Calculated properties

At the DFT (PBEsol) level, Mg2ZnO3 (Cmmm) shows a calculated Eg of 2.13 eV.
According to HISS, the (010) surface of Ba6PdAg5 (Cmmm) (16.7 Å film) has a calculated Eg of 0.00 eV.
At the HISS level, the (10-10) facet of MgLaPd (P-62m) (13.2 Å slab) shows a calculated Eg of 0.00 eV.
At the hybrid DFT (HSE06) level, the (100) surface of TaW6 (I4/mmm) (4.8 Å film) shows a calculated Eg of 0.00 eV.
At the hybrid DFT (HSE06) level, the (11-20) facet of MgLaNi2Si2 (P-3m1) (6.1 Å slab) shows a calculated Eg of 0.00 eV.
According to DFT (r2SCAN), RuCo3Ni3 (I4mm) has a calculated Eg of 0.00 eV.
According to DFT (PBEsol), the (100) facet of PrMn2Ge2 (I4/mmm) (3.9 Å slab) has a calculated Eg of 0.00 eV.
At the HSE06+D3 level, In3Al3S2Te4 (Cm) shows a calculated Eg of 2.01 eV.
According to DFT (PBEsol), the (11-20) facet of ordered Hf0.5Zr0.5B2 (P6/mmm) (6.3 Å slab) has a calculated Eg of 0.00 eV.
According to hybrid DFT (HSE06), the (100) facet of Mg2ZnN2 (C2/m) (9.3 Å slab) has a calculated Eg of 1.94 eV.
At the hybrid DFT (HSE06) level, the (0001) facet of Ni2CuSn4 (R-3m) (8.6 Å slab) shows a calculated Eg of 0.00 eV.
According to HSE12s, RuRhNi2 (I-4m2) has a calculated Eg of 0.00 eV.
At the PBE0 level, AgCd2AlS4 (Ama2) shows a calculated Eg of 2.64 eV.
At the hybrid DFT (HSE06) level, the (100) facet of PbTi2O5 (Pmmn) (9.3 Å slab) shows a calculated Eg of 4.07 eV.
At the DFT (r2SCAN) level, TiIrO4 (I41md) shows a calculated Eg of 0.00 eV.
At the DFT (r2SCAN) level, the (0001) facet of RuIr2Co2 (R-3m) (10.5 Å slab) shows a calculated Eg of 0.00 eV.
According to HSE06+D3, Sn2SSe3 (P-1) has a calculated Eg of 1.29 eV.
According to DFT-LDA, MgCd2S2Se (Imm2) has a calculated Eg of 1.19 eV.
According to r2SCAN+D3(BJ), In3Ga2As5 (C2) has a calculated Eg of 0.45 eV.
According to hybrid DFT (HSE06), the (11-20) facet of rubidium hexafluororuthenate(V) (R-3m) (11.7 Å slab) has a calculated Eg of 3.52 eV.
At the DFT (PBEsol) level, the (0001) facet of Sc3Ga (P63/mmc) (9.8 Å slab) shows a calculated Eg of 0.00 eV.
At the PBEsol+SOC level, La3In2 (Immm) shows a calculated Eg of 0.00 eV.
At the HSE06+D3(BJ) level, a 2D form of Bi5SbS4Te5 (Cm) (2L) shows a calculated Eg of 1.37 eV.
According to DFT-LDA, a 2D form of Sb2SeTe2 (P-1) (1-layer-thick film) has a calculated Eg of 0.58 eV. Experiment gives bulk Sb2SeTe2 (alloy, R-3m) a band gap of 0.24 eV (300 K, infrared transmission).
At the DFT (r2SCAN) level, the (100) facet of SrHfIr2Al (I-4m2) (4.2 Å slab) shows a calculated Eg of 0.00 eV.
According to HSEsol, the (10-10) facet of Mn6Ge2P (P-62m) (10.9 Å slab) has a calculated Eg of 0.00 eV.
At the DFT (PBEsol) level, the (001) facet of FrGaS2 (C2/c) (10.9 Å slab) shows a calculated Eg of 2.56 eV.
At the DFT (r2SCAN) level, the (10-10) facet of La3Rh2AgIn3 (P-62m) (19.6 Å slab) shows a calculated Eg of 0.00 eV.
According to DFT-LDA, rock-salt yttrium monosulfide (Fm-3m) has a calculated Eg of 0.00 eV. Experimentally, it has a band gap of 0 eV (a metal, no gap).
According to hybrid DFT (HSE06), the (110) facet of Pd5Ag2 (C2/c) (9.0 Å slab) has a calculated Eg of 0.00 eV.
At the HSE12 level, the (10-10) facet of CmCl3 (P63/m) (6.4 Å slab) shows a calculated Eg of 5.93 eV.
According to hybrid DFT (HSE06), the (100) facet of Mg2Ru2P (P4/mbm) (6.0 Å slab) has a calculated Eg of 0.00 eV.